DFT results

Li8HgCd3Cl16 in P2/m / r2SCAN+rVV10 / net magnetic moment μ: 0.00 μ_B/atom
thorium diantimonide in P4/nmm / GGA-PBE / average volume per atom: 29.8 Å³/atom [expt.: volume = 28.97 Å³/atom (diffraction)]
scandium oxyfluoride in Fddd / GW (G0W0@r2SCAN) / calculated electronic band gap: 7.78 eV
Ca3La8N9H2 in C2/m / r2SCAN+rVV10 / net magnetic moment μ: 0.00 μ_B/atom
Au2CrO6 in Ccce / r2SCAN+U / calculated electronic band gap: 0.31 eV
ErLuCl6 in R-3 / r²SCAN / crystal density: 4.21 g/cm^3 / E_hull (compound itself excluded from the hull): 22 meV per atom
WSe2 grown at 1100 °C (anion share 0.1) with As at a doping level of 10^18 cm⁻³ / VASP (PBEsol with hybrid band edges) (remark: in holes, at the solubility limit) / common logarithm of the doping limit per cubic centimetre: 18.67
SrCaSiS4 in Pnma / r²SCAN / E_hull (compound itself excluded from the hull): 3 meV per atom
KLaBe3O5 in P3 / r2SCAN+rVV10 / crystal density: 3.85 g/cm^3 / atomization energy per atom: 5.98 eV atom⁻¹
Hg5P2Cl4 in P2_1 / r2SCAN+rVV10 / E_f: -0.53 eV atom⁻¹
CaGdPd in P-62m / GGA-PBE / E_f: -0.51 eV atom⁻¹
NiGaSi in F-43m / r²SCAN / crystal density: 6.26 g/cm^3 / atomization energy per atom: 4.41 eV atom⁻¹ / D(EF): 0.30 per eV per atom
LaCuSi in P6_3/mmc / r²SCAN / crystal density: 5.94 g/cm^3 / E_hull (compound itself excluded from the hull): -42 meV per atom / atomization energy per atom: 4.84 eV atom⁻¹ / D(EF): 0.25 per eV per atom
CaCuSb in P6_3/mmc / r2SCAN+rVV10 / average volume per atom: 23.0 Å³/atom [expt.: volume = 23.29 Å³/atom (diffraction)]
PrCo2Ga6 in P4/mmm / r²SCAN (remark: 4f moments left out) / maximum local moment m_max: 1.12 Bohr magnetons / spontaneous magnetization: 0.13 T / absolute value of the spin polarization at EF: 5 % / lowest energy among non-FM spin configurations, referenced to FM: 11.8 meV per magnetic atom
NaCeNTe in P4/nmm / HSE / calculated smallest direct band-gap energy Eg,dir: 1.52 eV